{"formula": "cubic CsSrCl3", "sg": "Pm-3m", "xc": "DFT (r2SCAN)", "volume [Å3/atom]": 36}
{"formula": "B2 CoFe", "sg": "Pm-3m", "xc": "vdW-DF", "total magnetic moment per atom [μB/atom]": 2.3, "observed": "saturation moment per atom 2.4 μB (nearly complete atomic order)"}
{"formula": "HfTiS2Se2", "sg": "P2/m", "case": "sheet, 1 layer", "xc": "DFT-PBEsol", "WF [eV]": 5.5}
{"formula": "NaCl-type SnSe(001) surface", "case": "slab thickness = 12.0 Å", "xc": "LAK", "conduction band minimum below the vacuum level [eV]": 3.1, "observed": "SnSe (orthorhombic (GeS-type, Pnma)): electron affinity 4.03 eV ((100) face, photoemission plus optical absorption)"}
{"formula": "rhombohedral GaAl4As4Sb(11-20) surface", "sg": "R3m", "case": "slab thickness = 8.2 Å", "xc": "DFT-PBEsol", "calculated E_g (direct) [eV]": 1.159}
{"formula": "Mo(110) surface", "case": "slab thickness = 6.7 Å", "xc": "MEAM (force field)", "surface formation energy [J/m²]": 2.8, "observed": "Mo (Im-3m): mean surface energy 3 J/m²"}
{"formula": "WOs2Al", "sg": "Fm-3m", "xc": "DFT (r2SCAN)", "remark": "doubtful", "N(E) within ~0.4 eV of E_F [states/eV per atom]": 0.630}
{"formula": "monoclinic RuNiSi2(100) surface", "sg": "P2_1", "case": "slab thickness = 13.7 Å", "xc": "optB88-vdW", "remark": "doubtful: it includes the strain energy of another functional's geometry", "surface formation energy [J/m²]": 2.6}
{"formula": "tetragonal Ir2ZnB2", "sg": "I4/mmm", "case": "substitutional Al impurity at the Zn site (AlZn), substituted fraction x = 1/5", "xc": "DFT-PBEsol", "lattice parameter along the a axis [angstrom]": 2.974, "unit-cell edge length c [angstrom]": 12.49, "average of the 12 shortest interatomic distances from the doping site [angstrom]": 2.739, "change in cell volume per atom [%]": 0.301}
{"formula": "trigonal Ti2NbCN2", "sg": "P3m1", "case": "neutral C vacancy (VC), simulation box of 24 atoms", "xc": "WC", "N(E) within ~0.4 eV of E_F [states/eV per atom]": 0.435}
{"formula": "trigonal KTlTiF6", "sg": "P3m1", "xc": "AM05", "heat of formation [eV per atom]": -2.9}
{"formula": "AlBN2", "sg": "P-4m2", "case": "neutral N vacancy, under -1.2% of biaxial strain in the (001) plane, 64-atom cell, from the pure elements", "xc": "DFT (LDA)", "ΔE_f [eV]": 4.7}
{"formula": "Hf2TiSe6", "sg": "C2/m", "xc": "DFT (LDA)", "N(E) within ~0.4 eV of E_F [states/eV per atom]": 0.232}
{"formula": "monoclinic AuCuAl2", "sg": "P2_1/m", "case": "substitutional Cd impurity at the Au site (CdAu), substituted fraction x = 1/8", "xc": "DFT-PBEsol", "N(E) within ~0.4 eV of E_F [states/eV per atom]": 0.233}
{"formula": "rhombohedral MgCdSnGeO6", "sg": "R3", "xc": "PBE+D3(BJ)", "volume [Å3/atom]": 11}
{"formula": "orthorhombic ReP3(001) surface", "sg": "Pnma", "case": "slab thickness = 10.3 Å", "xc": "PET-OMAD-S (machine-learned potential)", "surface formation energy [J/m²]": 2.0}